r2SCAN meta-GGA gives cubic VCrBe4 in No. 216 a mean atomic volume of 9.6 Å³ per atom.

DFT (PBE) predicts that tetragonal Cs2HgS2 in No. 139 has a mean atomic volume of 44.7 Å³ per atom.

r2SCAN meta-GGA gives cubic FeOsSi2 in No. 225 a mean atomic volume of 11.6 Å³ per atom.

r2SCAN meta-GGA gives Ca2GdAs2 in R-3m a mean atomic volume of 32.2 Å³ per atom.

r2SCAN meta-GGA gives cubic Na2Pb3 in No. 213 a mean atomic volume of 28.7 Å³ per atom.

r2SCAN meta-GGA gives hexagonal CuNb4N5 in No. 187 a mean atomic volume of 11.4 Å³ per atom.

r2SCAN meta-GGA gives cubic perovskite AgMgF3 in No. 221 a mean atomic volume of 12.0 Å³ per atom.

r2SCAN meta-GGA predicts that hexagonal YH3 (yttrium(III) hydride) in No. 173 has a mean atomic volume of 9.6 Å³ per atom. Experiment gives YH3 (P-3c1) a volume of 9.57 Å³/atom (diffraction).

DFT (PBE) predicts that hexagonal YNi2 in No. 191 has a mean atomic volume of 17.4 Å³ per atom. Experimentally, YNi2 (Fd-3m) has a volume of 15.36 Å³/atom (diffraction).

DFT (PBE) predicts that orthorhombic ZrVW in No. 38 has a mean atomic volume of 17.6 Å³ per atom.

r2SCAN meta-GGA gives orthorhombic TaVNi2B6 in No. 38 a mean atomic volume of 8.3 Å³ per atom.

r2SCAN meta-GGA predicts that rhombohedral K6O(CO3)2 in No. 148 has a mean atomic volume of 17.3 Å³ per atom.

r2SCAN+U predicts that Cr2O5 in C2/c has a mean atomic volume of 12.5 Å³ per atom.

DFT (PBE) predicts that rhombohedral K4BeP2 in No. 166 has a mean atomic volume of 32.7 Å³ per atom. When it is measured, the volume is 32.36 Å³/atom (diffraction).

r2SCAN+U+rVV10 predicts that tetragonal TlBiFeO3Br in No. 129 has a mean atomic volume of 17.9 Å³ per atom.

r2SCAN meta-GGA gives orthorhombic NaCa2N6 in No. 71 a mean atomic volume of 12.9 Å³ per atom.